Simulation summary

## Sr2Mg9Gd2Au7 (space group P-4m2)
PBE+U results
volume: 23.7 Å³/atom

## Ti2CN (space group P-3m1)
r²SCAN results
volume: 9.9 Å³/atom

## beta-PdZn (space group P4/mmm)
GGA-PBEsol results
volume: 13.7 Å³/atom
experiment: volume = 14.06 Å³/atom (diffraction)

## AgIn (space group P4/mmm), -0.5% biaxial strain in the (100) plane
GGA-PBEsol results
volume: 19.8 Å³/atom

## TbCo4Ni3O12 (space group Im-3)
PBE+U results
volume: 9.6 Å³/atom

## WMoO6 (space group P4/mmm), at 10 GPa
GGA-PBEsol results
volume: 13.2 Å³/atom

## MgSn5O6 (space group Cm)
PBE+D3(BJ) results
volume: 17.2 Å³/atom

## Fe2AsO5 (space group C2/c)
PBE+U results
volume: 12.5 Å³/atom

## CsH2PO4 (space group P21/m), +1.5% biaxial strain in the (001) plane
GGA-PBE results
volume: 15.6 Å³/atom
experiment: unstrained CsH2PO4 (P21/m): volume = 14.67 Å³/atom (diffraction)

## cubic LaAlO3 (space group Pm-3m), -3% uniaxial strain along [111]
SevenNet-l3i5 (machine-learned potential) results
volume: 10.9 Å³/atom
experiment: unstrained LaAlO3 (Pm-3m): volume = 11.11 Å³/atom (diffraction)

## TaNbN2 (space group P4/mmm)
optB88-vdW results
volume: 10.9 Å³/atom

## CaF2 (space group Fm-3m), at 2.5 GPa
GGA-PBEsol results
volume: 12.9 Å³/atom
experiment: CaF2 (Fm-3m) at ambient pressure: volume = 13.50 Å³/atom (100 K, diffraction)

## Na3TaSe4 (space group I-43m)
GGA-PBE results
volume: 26.6 Å³/atom

## PbGe2C (space group R3m), +1.6% biaxial strain in the (11-20) plane
GGA-PBEsol results
volume: 21.1 Å³/atom

## Fe2Co4ZnSi (space group R-3m)
GGA-PBEsol results
volume: 10.8 Å³/atom

## HfZrV2O8 (space group C222)
PET-OMat-S (machine-learned potential) results
volume: 12.9 Å³/atom

## CeIr5 (space group P6/mmm)
MACE-MPA-0 (machine-learned potential) results
volume: 17.7 Å³/atom
experiment: volume = 17.43 Å³/atom (diffraction)

## InAlSb2 (space group R3m)
GGA-PBEsol results
volume: 31.9 Å³/atom

## BiRuO3 (space group R3c)
GGA-PBE results
volume: 12.4 Å³/atom

## CdBa2Ca2Pd3O8 (space group P4/mmm)
MACE-MPA-0 (machine-learned potential) results
volume: 16.2 Å³/atom

## BaAlBO3F2 (space group P-62c), -1.5% strain applied along the [0001] axis
r²SCAN results
volume: 12.0 Å³/atom
experiment: unstrained BaAlBO3F2 (P63/m): volume = 12.12 Å³/atom (diffraction)

## gray tin (Sn)
SevenNet-0 (machine-learned potential) results
volume: 36.6 Å³/atom
experiment: volume = 34.19 Å³/atom (diffraction)

## Pd2Cu (space group Cmcm), at 8 GPa
PET-MAD-S 1.6 (machine-learned potential) results
volume: 13.3 Å³/atom

## GaAl2Sb2As (space group P3m1)
SevenNet-l3i5 (machine-learned potential) results
volume: 28.2 Å³/atom